Simulation summary

DFT (PBEsol) run on Sn₂PbSiO₈ in Cmm2 (remark: without LO-TO splitting) finished: highest phonon wavenumber at q = 0 (without LO–TO splitting) = 751 1/cm
r2SCAN meta-GGA run on Ba₂LaNbO₆ in R3̄, +1.6% isotropic strain within the (0001) plane (remark: without LO-TO splitting) finished: highest phonon wavenumber at q = 0 (without LO–TO splitting) = 745 1/cm
PET-OMAD-S (machine-learned potential) run on YInAl₂N₄ in I4̄ (remark: without LO-TO splitting) finished: highest phonon wavenumber at q = 0 (without LO–TO splitting) = 672 1/cm
r2SCAN meta-GGA run on Au₂SnSb in R3̄m, under biaxial strain of +1.5% in the (112̄0) plane, other dimensions fixed (remark: without LO-TO splitting) finished: highest phonon wavenumber at q = 0 (without LO–TO splitting) = 107 1/cm
PET-OMat-S (machine-learned potential) run on TiNbMoGe in P4mm (remark: without LO-TO splitting) finished: highest phonon wavenumber at q = 0 (without LO–TO splitting) = 264 1/cm
SevenNet-l3i5 (machine-learned potential) run on Hf₂CuC in P6₃/mmc (remark: without LO-TO splitting) finished: highest phonon wavenumber at q = 0 (without LO–TO splitting) = 522 1/cm
SevenNet-l3i5 (machine-learned potential) run on PbTe (lead(II) telluride) in P6₃/mmc, uniaxial strain ∥ [112̄0]: +1.6%, transverse dimensions constant (remark: without LO-TO splitting) finished: highest phonon wavenumber at q = 0 (without LO–TO splitting) = 95 1/cm; vs experimental value: unstrained PbTe (Fm-3m): highest zone-centre phonon 31.7 cm⁻¹ (a transverse optical mode, at 300 K)
HSE06 hybrid DFT run on LuIrSi₃ in I4mm (remark: without LO-TO splitting) finished: highest phonon wavenumber at q = 0 (without LO–TO splitting) = 447 1/cm
DFT (PBEsol) run on InAl2N3 in I-4m2, at 10 GPa (remark: without LO-TO splitting) finished: highest phonon wavenumber at q = 0 (without LO–TO splitting) = 756 1/cm
DFT (PBEsol) run on Sn₂Zn₂Se₃Te in Cm (remark: without LO-TO splitting) finished: highest phonon wavenumber at q = 0 (without LO–TO splitting) = 212 1/cm
MACE-MPA-0 (machine-learned potential) run on KSeO₄ in P1̄ (remark: without LO-TO splitting) finished: highest phonon wavenumber at q = 0 (without LO–TO splitting) = 839 1/cm
DFT (PBEsol) run on ilmenite LN, +3% shear deformation between [11̄00] and [112̄0] (remark: without LO-TO splitting) finished: highest phonon wavenumber at q = 0 (without LO–TO splitting) = 774 1/cm; vs experimental value: unstrained LiNbO3 (R-3): highest zone-centre phonon 738 cm⁻¹ (powder, Raman scattering)